ilmenite-type MgGeO3 [R-3] | r²SCAN+rVV10 | calculated direct band gap: 5.014 eV; vs measured: MgGeO3 (Pbca): optical gap 5.68 eV (polycrystal, 295 K, diffuse reflectance)
Au3Ag2Sn [C2/m] | DFT-PBE | average volume per atom: 19.1 Å³ per atom
K2CoNiO4 [P-3m1] | rSCAN | highest spin moment of any atom: 3.064 μB
WPt3Te8 [Imm2] | r²SCAN+rVV10 (remark: doubtful: it includes the strain energy of another functional's geometry) | heat of formation: -0.06 eV/atom
2H-SiC [P6_3mc], uniaxial strain ε = -1% along [0001] | rSCAN | harmonic average of the effective mass of holes over crystal directions: 0.584 m0; vs measured: unstrained SiC (phase not stated): hole mass 1 m_e
Zn2SeTe [P3m1], -3.6% axial strain along [0001] at fixed cross-section | HSE06@PBE | calculated direct band gap: 1.502 eV; vs measured: unstrained ZnSe0.5Te0.5 (alloy, F-43m): band gap 2.12 eV
MnNiP [P-62m], (0001)-plane biaxial strain: -1.2% | DFT-PBE | net magnetization: 0.74 μ_B/atom
Mn3SnC [Pm-3m], -1.2% biaxial strain in the (111) plane | DFT-PBEsol | net magnetization: 0.59 μ_B/atom; vs measured: unstrained Mn3SnC (cubic antiperovskite, Pm-3m): saturation moment per atom 0.234 μB (powder, 5 K, SQUID magnetization)
Sc3Y2N5 [Immm] | DFT-PBE | average volume per atom: 12.9 Å³ per atom
CdSn5O6 [P4mm], at the lattice parameters of MgSn5O6 | MS2 | calculated energy band gap: 0.00 eV
Zr2TaNbN4 [Pmm2], (001)-plane biaxial strain: +1% | DFT-PBEsol | density of states N(E) averaged over approximately EF ± 0.2 eV: 0.324 states/eV per atom | strain energy per atom: 4.057 meV atom⁻¹ | average of the two in-plane principal stresses (tension taken as positive): 6.118 GPa
AgCoO2 [R-3m] | CHGNet 0.3.0+D3(BJ) (machine-learned potential) | min. optical phonon freq. at Γ (imag. as negative): 57.06 cm-1
Ga2AsCl [Pmn2_1], (001)-plane biaxial strain: -1% | PET-MAD-S 1.6 (machine-learned potential) | min. optical phonon freq. at Γ (imag. as negative): 45.14 cm-1
Ti2CS2 [I4/mmm], at a pressure of 4 GPa | DFT (LDA) | average volume per atom: 15.0 Å³ per atom
CsRbAg4I6 [Amm2], -2.4% uniaxial strain along [010] | DFT-PBEsol | lattice parameter a: 5.837 angstrom | b-axis length: 10.93 angstrom | lattice constant c: 14.15 angstrom | ρ: 5.191 g cm⁻³ | mean nearest-neighbour distance: 2.967 angstrom | minimum first-shell coordination distance d_min of I: 2.772 angstrom
SnZn2SeTe2 [P-3m1] | TPSS (remark: doubtful: it includes the strain energy of another functional's geometry) | heat of formation: -0.27 eV/atom
PtPdSi2 [Pmc2_1] | DFT-PBEsol | average volume per atom: 14.8 Å³ per atom
PbSiCSn [Pmm2] | DFT-PBEsol | ρ: 6.854 g cm⁻³ | mean nearest-neighbour distance: 2.198 angstrom | lattice parameter a: 3.097 angstrom | b-axis length: 3.405 angstrom | lattice constant c: 8.407 angstrom | ⟨dNN⟩ (Pb site, 2-fold coordination): 2.882 angstrom
In2AlP3 [P3m1] | PBE+D4 | average volume per atom: 23.7 Å³ per atom
MoReS4 [Cm] | r²SCAN+rVV10 | density of states N(E) averaged over approximately EF ± 0.2 eV: 0.466 states/eV per atom
GaPS2Se2 [P2/m] | PBE+D3(BJ) | ρ: 4.647 g cm⁻³ | mean nearest-neighbour distance: 2.390 angstrom | lattice parameter a: 5.723 angstrom | b-axis length: 3.343 angstrom | lattice constant c: 6.037 angstrom | β (conventional cell): 93.29 °
GeSe, two-dimensional (2D) nanosheet, +3% uniaxial strain along the shortest lattice vector | DFT-PBEsol (remark: doubtful: the k-points may have missed a band edge, or a crossing of bands) | ionization potential (IP): 4.42 eV
PtSe [P4_2/mmc], at the lattice parameters of PtS | SCAN | calculated energy band gap: 0.81 eV
TaW2MoN4 [P-3m1] | DFT-r2SCAN | average volume per atom: 10.3 Å³ per atom
RuCo2 [P-3m1] | PW91 (remark: not the ground state) | density of states N(E) averaged over approximately EF ± 0.2 eV: 1.430 states/eV per atom | average Fermi velocity: 3.307 10⁵ m/s | spin polarization P close to the Fermi level: -23.13 % | highest spin moment of any atom: 1.372 μB
α-HGaO2 [Pnma] | DFT-PBEsol (remark: doubtful) | harmonic average of the effective mass of holes over crystal directions: 2.675 m0
In2GaAlO6 [R3] | HSE06@PBE | calculated direct band gap: 3.600 eV
Ga4AlBN6 [P3m1] | PET-OMat-S (machine-learned potential) | heat of formation: -0.60 eV/atom
Sc3Tl [Pm-3m] | DFT-PBE | min. optical phonon freq. at Γ (imag. as negative): 114.0 cm-1
AgMnAsS3 [Cc] | DFT-PBE (remark: not the ground state) | average volume per atom: 22.2 Å³ per atom
Co3Pd [P-6m2] | SevenNet-0 (machine-learned potential) (remark: without LO-TO splitting) | ω_max(Γ): 301 cm-1
HfSn2SiO8 [C2/m] | SCAN (remark: doubtful: it includes the strain energy of another functional's geometry) | heat of formation: -2.56 eV/atom